Computed values

When CuTlSe2(110) surface (I-42d, No. 122) (slab thickness = 6.2 Å) is calculated with DFT-LDA, the calculated band gap is 0.32 eV. We ran rev-vdW-DF2 on a nanosheet of SnZnTe2 (R3m, No. 160) (number of layers: 1) and found that its calculated band gap is 1.02 eV. When GaAlO3(11-20) surface (R3c, No. 161) (slab thickness = 9.9 Å) is calculated with HSE06@PBE, the calculated band gap is 3.78 eV. In the lab, GaAlO3 (alloy, R-3c) shows a band gap of 6.45 eV (film, XPS energy-loss onset). We ran GLLB-SC on Mg2SiGeP4 (I-4, No. 82) and found that its calculated band gap is 2.48 eV. We ran HSEsol on a slab model of the (010) surface of CaF2 (approximately 7 Å thick, with H on the outermost F sites) and found that its calculated band gap is 5.66 eV. When a nanosheet of 1T-SnSSe (number of layers: 3) is calculated with HSE06@PBE, the calculated band gap is 1.27 eV. In the lab, SnSSe (alloy, P-3m1) shows a band gap of 1.59 eV (nanostructure, diffuse reflectance). When Tl3AsSeS2 (Cm, No. 8) is calculated with GW (G₀W₀@PBE), the calculated band gap is 1.20 eV. When TaAsP(100) surface (C2/m, No. 12) (slab thickness = 15.9 Å) is calculated with HSE03, the calculated band gap is 0.00 eV. When BC8 C(001) surface (slab thickness 8.9 Å, H-passivated) is calculated with HSE06@PBE, the calculated band gap is 3.24 eV. Experiment gives bulk C (diamond, Fd-3m) a band gap of 5.47 eV. When CrBr3 (R-3) is calculated with TPSS, the calculated band gap is 1.66 eV. Experimentally, it has an optical gap of 1.48 eV (1.6 K, photoluminescence). When Cd2SiO4 (Pbam, No. 55) is calculated with PBE+D3, the calculated band gap is 0.97 eV. When a nanosheet of CdPb3O4 (P4mm, No. 99) (number of layers: 2) is calculated with HSE06@PBE, the calculated band gap is 2.51 eV.